Calculated properties

Formula & Symmetry & Case & Method & Remark & Result & experiment \\
\hline
Ru & - & - & PBE & - & electronic density of states near the Fermi level (within about 0.2 eV) 0.841 states/eV per atom; ⟨v$_F$⟩ 6.290 10⁵ m/s & - \\
cassiterite (SnO$_2$) & - & -1.6% (001) biaxial strain & PBEsol & - & perpendicular strain ε$_⊥$ along the (001) normal 1.215 % & - \\
BiSb$_3$Te$_6$ & - & sheet & PBE & - & theoretical minimum direct band gap 0.652 eV & - \\
PbCaZr2O6 & P4/mmm & - & LDA & doubtful & effective mass of electrons 0.69 m_e & - \\
MgSiSb$_2$ & P4/mmm & - & rev-vdW-DF2 & doubtful & ⟨v$_F$⟩ 8.562 10⁵ m/s & - \\
Nb$_3$TaCN$_3$ & Pmm2 & same cell size and shape as Nb$_3$VCN$_3$ & rSCAN & - & electronic density of states near the Fermi level (within about 0.2 eV) 0.439 states/eV per atom & - \\
Mg$_2$ZnO$_3$ & P$\bar{3}$m1 & +1.6% strain applied along the [0001] axis & AM05+U & without LO-TO splitting & ω$_{max}$(Γ) 618 1/cm & - \\
Y$_2$Pd$_2$BiSb & R3m & - & PBEsol & - & calculated density 8.456 g/cm³; nearest-neighbor distance averaged over all atoms 2.813 Å; unit-cell parameter a 4.643 Å; lattice parameter c 22.76 Å; avg. NN distance at the Pd site (8 neighbors) 2.844 Å & - \\
GaAlO$_3$ & Pmn2$_1$ & -1% (001) biaxial strain & HSE06@PBE & - & theoretical minimum direct band gap 4.355 eV & GaAlO3 (alloy, R-3c): band gap = 6.45 eV (film, XPS energy-loss onset) \\
ScCu2InO4 & C2/m & +1% uniaxial strain along [001] & SevenNet-l3i5 (machine-learned potential) & - & strain-induced change in total energy 0.476 meV atom⁻¹; σ (uniaxial, tension positive) 1.122 GPa & - \\
CsI & Pm$\bar{3}$m & same cell size and shape as CsBr & PBE+D3(BJ) & - & mean high-frequency relative permittivity 3.656; static refractive index n(0) averaged over directions 1.912; n$_e$ − n$_o$ 0.000 & unstrained CsI (Pm-3m): electronic permittivity = 3.02 (290 K), refractive index = 1.79 (emission peak 550 nm) \\
LaPd$_2$Ge$_2$ & I4/mmm & - & r2SCAN & - & atomic volume 19.5 Å³ per atom & - \\
WRuIr2O8 & Cmmm & +1% biaxial strain in the (010) plane & PBE & - & theoretical E$_g$ 0.00 eV & - \\
TlBiS$_2$ & R$\bar{3}$m & -3.6% strain applied along the [11$\bar{2}$0] axis & PBEsol & - & average lateral strain 1.178 % & - \\
LiCo$_6$P$_4$ & P$\bar{6}$m2 & - & r2SCAN & - & atomic volume 10.9 Å³ per atom & - \\
ScZnInO4 & R3m & +1% biaxial strain in the (0001) plane & r2SCANh & - & theoretical E$_g$ 3.16 eV & - \\
Hf2Zr2Si3Ge & Pm & +1.2% biaxial strain in the (001) plane & PBE & - & electronic density of states near the Fermi level (within about 0.2 eV) 0.268 states/eV per atom & - \\
Al$_6$Sb$_5$Bi & P$\bar{4}$m2 & - & optB88-vdW & - & atomic volume 30.8 Å³ per atom & - \\
half-Heusler NiMnSb & - & - & PBEsol & without LO-TO splitting & ω$_{max}$(Γ) 242 1/cm & - \\
Pb$_2$ZrRuO$_6$ & Fm$\bar{3}$m & P = 8 GPa & r2SCAN & - & unit-cell parameter a 7.990 Å; calculated density 9.150 g/cm³; nearest-neighbor distance averaged over all atoms 2.132 Å; smallest separation between any lead atom and another atom 2.825 Å & - \\
TaVCN & R3m & - & PBEsol & - & electronic density of states near the Fermi level (within about 0.2 eV) 0.417 states/eV per atom; ⟨v$_F$⟩ 4.705 10⁵ m/s & - \\
TaSe$_2$ & - & sheet & PBEsol & - & lowest zone-centre optic mode frequency (negative when imaginary) 134.8 1/cm & - \\
RuCoSi$_4$ & R$\bar{3}$m & - & r2SCAN & - & unit-cell parameter a 3.716 Å; lattice parameter c 20.56 Å; calculated density 5.517 g/cm³; nearest-neighbor distance averaged over all atoms 2.304 Å; shortest bond length from Ru to its first coordination sphere 2.448 Å; d$_{max}$ from Ru to its first coordination shell 2.556 Å & - \\
MgSnZn$_2$O$_4$ & P3m1 & - & PBE & - & calculated density 5.058 g/cm³; nearest-neighbor distance averaged over all atoms 2.037 Å; unit-cell parameter a 3.351 Å; lattice parameter c 11.40 Å; avg. NN distance at the Sn site (4 neighbors) 2.359 Å & - \\
CoNiAl & P3m1 & - & PBE & - & atomic volume 11.9 Å³ per atom & - \\
zinc-blende BP & F-43m & - & AM05 & - & theoretical minimum direct band gap 3.337 eV & BP (F-43m): smallest direct gap = 4.25 eV (film, photo- and electroreflectance) \\
InGa$_5$N$_6$ & Cm & -1% (001) biaxial strain & HSE06@PBE & - & theoretical E$_g$ 2.52 eV & - \\
CuZn$_2$O$_3$ & Imm2 & - & PW91 & doubtful: it includes the strain energy of another functional's geometry & formation enthalpy -1.22 eV atom⁻¹ & - \\
SnBi$_2$Te$_4$ & - & sheet, same cell size and shape as GeBi$_2$Te$_4$ & MS2 & - & ionization energy 4.86 eV & - \\
β-V$_2$H & C2/m & +2% (001) biaxial strain & PBEsol & - & d$_{max}$ from V to its first coordination shell 1.775 Å; perpendicular strain ε$_⊥$ along the (001) normal -1.906 % & - \\
ordered Ta$_{0.5}$Nb$_{0.5}$Ru & P4/mmm & +0.8% (001) biaxial strain & rev-vdW-DF2 & - & electronic density of states near the Fermi level (within about 0.2 eV) 0.880 states/eV per atom; ⟨v$_F$⟩ 3.847 10⁵ m/s & - \\
K$_2$CuBiCl$_6$ & Fm$\bar{3}$m & - & PBE & - & effective mass of electrons 0.38 m_e & - \\